First-principles data

the study of adsorption in HSE06+D4 (starting from r2SCAN's structures) predicts that the (001) face of Y2Ru2Al [Immm] has an adsorption energy of H by HSE06+D4 of -0.78 eV.

r2SCAN+U predicts that BaCaVO(PO4)2 [P21/c] has a volume of 13 Å³ per atom. As measured, BaCaVO(PO4)2 (P21/c) has a volume of 13.03 Å³/atom (diffraction).

r2SCAN gives the (111) face of YPt5Si [P4/mmm] a surface energy of 1.9 J/m².

r2SCAN+rVV10 gives Mg2In6Sn [Fmmm] a volume of 24 Å³ per atom.

r2SCAN gives CaRh4Ge6 [I-42m] a formation energy of -0.6 eV per atom.

r2SCAN+rVV10 predicts that Pr3NbO4I6 [P63/m] has a density of 5.75 g/cm³ and an energy above competing phases of 45 meV/atom.

r2SCAN gives V11Ge8 [Pnma] a volume of 14 Å³ per atom.

r2SCAN predicts that the (100) face of Cs2PtAs2 [Cmcm] has a surface energy of 0.3 J/m².

the study of a defect (r2SCAN, against HSE06's band edges) gives interstitial Cu in InAlN2 [Pna21] a defect's formation energy in mid-gap, under the growth that favours it of 2.88 eV and an interstitial's formation energy in mid-gap, from its element of 2.65 eV.

r2SCAN gives Pd6AuZn [Fm-3m] a mean surface energy of the equilibrium shape of 1.46 J/m², a flatness of the equilibrium shape of 1, an elongation of the equilibrium shape of 1, a sphericity of the equilibrium shape of 0.93 and a formation energy of a 5 nm particle of -0.019 eV per atom.

r2SCAN gives a neutral vacant zinc site in La4Pd3Zn [Pmm2] (Zn-rich chemical potentials) a formation energy of 0.9 eV.

r2SCAN predicts that the (110) surface of Ca7LaF16 [Fm-3m] (remark: may be polar) has a surface energy of 0.5 J/m².

r2SCAN+rVV10 predicts that Sc4BS3 [Cmmm] has a formation energy of -1.8 eV per atom.

HSE06 with spin-orbit coupling where it matters, at 300 K gives CdIn4As4Se [R3m] a density-of-states mass of the holes in HSE06 of 0.41 mₑ.

r2SCAN+rVV10 predicts that vanthoffite Na6Fe(SO4)4 (remark: the magnetic order is undecided) has a largest atomic moment of 3.43 μB, a magnetisation of 0.14 T and a lead of parallel spins over the best other order of 0.0 meV per magnetic atom.

r2SCAN predicts that YSi [Pnma] has a shear modulus of 71 GPa and a Young's modulus of 171 GPa.

r2SCAN+rVV10 gives the (001) face of BaTl2Sb [P4mm] a surface energy of 0.5 J/m².

RPA, on RPBE's structures predicts that the (114) face of Mn3Co4Si [I4/mmm] (sites: 1) has an adsorption energy of F in the RPA of -0.83 eV.

HSE06 predicts that CaSnO3 [Cmcm] has a computed band gap of 4.4 eV. As measured, CaSnO3 (orthorhombic perovskite) has a band gap of 4.4 eV.

RPBE gives the (101) face of Pd6B [C2/c] a work function of 4.9 eV.

r2SCAN+U ΔSCF, scaled to measurement predicts that NaBa3TaO6 [R-3c] has an estimated energy of Ce³⁺'s lowest 4f-5d absorption of 3.08 eV.

r2SCAN gives cubic BaZrO3 [Pm-3m] a hole self-trapping energy of 0.35 eV, a depth of the self-trapped hole's level of 1.35 eV and a depth of the level of a hole self-trapped on O of 1.35 eV.

r2SCAN predicts that TaReSi [Ima2] has a formation energy of -0.5 eV per atom.

PBEsol gives LaMn4Si2 [Cmmm] a density of 6.86 g/cm³, an energy above competing phases of -14 meV/atom and a states at Fermi level of 0.67 per eV per atom.

r2SCAN predicts that ScHf15Ti16Al16 [P-3m1] (remark: the magnetic order is undecided) has a largest atomic moment of 0.51 μB, a magnetisation of 0.00 T, a size of the spin polarisation at Fermi level of 0.00 % and a lead of parallel spins over the best other order of -2 meV per magnetic atom.

HSE06 gives V15RuP64 [C2] a computed band gap of 1.0 eV.

r2SCAN gives the phosphorus interstitial in PbZr2O2 [I4/mmm] (remark: with a doubt in its output) a binding energy of one added P atom of -0.05 eV.

r2SCAN gives BaPd2PbAs [I4/mmm] a formation energy of -0.7 eV per atom.

r2SCAN predicts that CaInCrSe4 [Imma] has a largest atomic moment of 2.97 μB, a magnetisation of 0.00 T and a lead of parallel spins over the best other order of -6 meV per magnetic atom.

r2SCAN predicts that Mn2ScO5 [Cmcm] has a formation energy of -2.6 eV per atom.

r2SCAN predicts that the (100) face of Ba3Ge5 [Cmcm] has a surface energy of 0.6 J/m².

r2SCAN+rVV10 predicts that LuIn [Pm-3m] has a density of 9.90 g/cm³, an energy above competing phases of 26 meV/atom, a cohesive energy of 4.11 eV/atom and a states at Fermi level of 0.51 per eV per atom.